1. Be2SiO4 (R-3): vdW-DF3-opt2 incompressibility 182 GPa; vs expt.: bulk modulus 201 GPa (phenakite, high-pressure diffraction)
2. TlCl (Pm-3m): DFT (LDA) high-frequency dielectric constant 6.35; vs expt.: electronic permittivity 5.1 (square of refractive index)
3. B2 thallium(I) bromide: RPBE cell volume per atom 37 Å³/atom; vs expt.: volume 31.52 Å³/atom (diffraction)
4. LiNO3 (R-3c): r2SCAN+D3 cell volume per atom 9 Å³/atom
5. Mn₃Sm₂Sb₄S₁₂ (#12): LAK (remark: 4f moments left out) Mn spin moment 4.33 Bohr magnetons
6. C15 ZrV2 (Fd-3m): r2SCAN+D3 a-axis length 7.356 Å; vs expt.: a = 7.44 Å (hydrogen-free compound)
7. Na3As-type sodium antimonide: HSE06+D3 cell volume per atom 27 Å³/atom; vs expt.: volume 29.48 Å³/atom (diffraction)
8. wolframite-type manganese molybdate: BLYP formation energy per atom -2.0 eV atom⁻¹; vs expt.: MnMoO4 (C2/m): formation enthalpy -284.8 kcal/mol, or -2.058 eV/atom (298 K, solution calorimetry)
9. epsilon-iron monosilicide (#198): r2SCAN+rVV10 cell volume per atom 11 Å³/atom
10. Os (P63/mmc): RPBE incompressibility 386 GPa; vs expt.: bulk modulus 373 GPa (hcp, 298 K, annealed)
11. villiaumite (sodium fluoride): revPBE+D3 ω_max(Γ) with LO-TO splitting 407 cm-1, LO phonon frequency at Γ 407 cm-1; vs expt.: zone-centre LO phonon 418 cm⁻¹ (cubic)
12. InBiBa₂S₅ (#36): revTPSS a-axis length 4.191 Å, unit-cell edge length b 18.386 Å, lattice parameter c 12.798 Å; vs expt.: a = 4.253, b = 18.252, c = 12.685 Å (293 K, diffraction, on the paper's own axes)
13. orthorhombic cadmium orthostannate: MS2 a-axis length 5.587 Å, unit-cell edge length b 9.939 Å, lattice parameter c 3.209 Å; vs expt.: a = 5.546, b = 9.888, c = 3.193 Å (diffraction, on the paper's own axes)
14. sylvite (potassium chloride): rev-vdW-DF2 longitudinal wave velocity vl 4.06 km/s, speed of sound (shear) 2.29 km/s, Debye temperature TD 232 K; vs expt.: longitudinal speed of sound 4.09 km/s, transverse speed of sound 2.182 km/s (rock salt, 298 K, Hill average from single-crystal elastic constants, ultrasonic pulse), Debye temperature 230 K (low-temperature value)
15. CsCu2I3 (Cmcm): HSEsol a-axis length 10.183 Å, unit-cell edge length b 13.161 Å, lattice parameter c 6.140 Å; vs expt.: a = 10.505, b = 13.147, c = 6.072 Å (diffraction, on the paper's own axes)
16. zinc-blende CuCl (F-43m): HSE06+D3 ω_max(Γ) with LO-TO splitting 215 cm-1, LO phonon frequency at Γ 215 cm-1; vs expt.: zone-centre LO phonon 202 cm⁻¹ (approximate)